{"compound": "Ba(N3)F", "space_group": "P63/mmc", "method": "r2SCAN", "average volume per atom [A^3/atom]": 19.6}
{"compound": "Ba2La2ZnW2O12", "space_group": "R-3", "method": "r2SCAN", "ρ_calc [g/cm3]": 7.60, "formation energy ΔE_cp relative to the most competing phases [meV atom⁻¹]": 4, "E_coh [eV/atom]": 6.31}
{"compound": "Mn3CuAu", "space_group": "I4mm", "method": "r2SCAN", "total magnetic moment per atom [Bohr magnetons per atom]": 0.00}
{"compound": "RbPbSb", "space_group": "Imm2", "method": "r²SCAN+rVV10", "average volume per atom [A^3/atom]": 37.5}
{"compound": "TlGeIBr2", "space_group": "Cm", "method": "optB86b-vdW", "total magnetic moment per atom [Bohr magnetons per atom]": 0.00}
{"compound": "TiGePo", "space_group": "P4/nmm", "method": "r²SCAN+rVV10", "ρ_calc [g/cm3]": 8.10, "formation energy ΔE_cp relative to the most competing phases [meV atom⁻¹]": 14, "E_coh [eV/atom]": 4.29, "N(E_F) [per eV per atom]": 0.31}
{"compound": "RaPb2F6", "space_group": "P-3m1", "method": "HSE06", "average volume per atom [A^3/atom]": 19.0}
{"compound": "alpha-cuprous aluminum tetrachloride", "method": "r²SCAN, averaged at 300 K", "direction-averaged hole mass [m₀]": 13.26}
{"compound": "Ba2ZnGeSi2", "space_group": "Imm2", "method": "isotropic Eliashberg theory in PBEsol", "isotropic Eliashberg T_c [K]": 1.8}
{"compound": "trisodium oxybromide (Na3OBr)", "space_group": "Pm-3m", "method": "HSE06", "computed energy band gap [eV]": 3.44}
{"compound": "LaZnGeI", "space_group": "P-3m1", "method": "r²SCAN+D4", "average volume per atom [A^3/atom]": 29.3}
{"compound": "Sr3SiO", "space_group": "C2221", "experiment": "Sr3SiO (Pnma): optical gap 0.84 eV (from a Tauc plot for a direct gap, at room temperature, by diffuse reflectance, on a pressed powder)", "method": "HSE06", "computed minimum direct band gap [eV]": 0.97, "ρ_calc [g/cm3]": 3.95, "formation energy ΔE_cp relative to the most competing phases [meV atom⁻¹]": 27}
{"compound": "Fe2OsIr", "space_group": "Fm-3m", "method": "r2SCAN", "maximum magnetic moment on an individual atom [μ_B]": 3.19, "magnetization [T]": 0.00, "Fermi-level spin polarization magnitude [%]": 0.0, "lowest energy among non-FM spin configurations, referenced to FM [meV per magnetic atom]": -235}
{"compound": "Nb2SiI2", "space_group": "P-3m1", "method": "r²SCAN+rVV10", "average volume per atom [A^3/atom]": 25.5}
{"compound": "NaIn3", "space_group": "Pm-3m", "method": "PBE", "ρ_calc [g/cm3]": 5.76, "formation energy ΔE_cp relative to the most competing phases [meV atom⁻¹]": -22, "E_coh [eV/atom]": 2.11, "N(E_F) [per eV per atom]": 0.51}
{"compound": "tetragonal CsPb2Cl5", "method": "r²SCAN+rVV10", "formation energy [eV/atom]": -1.71}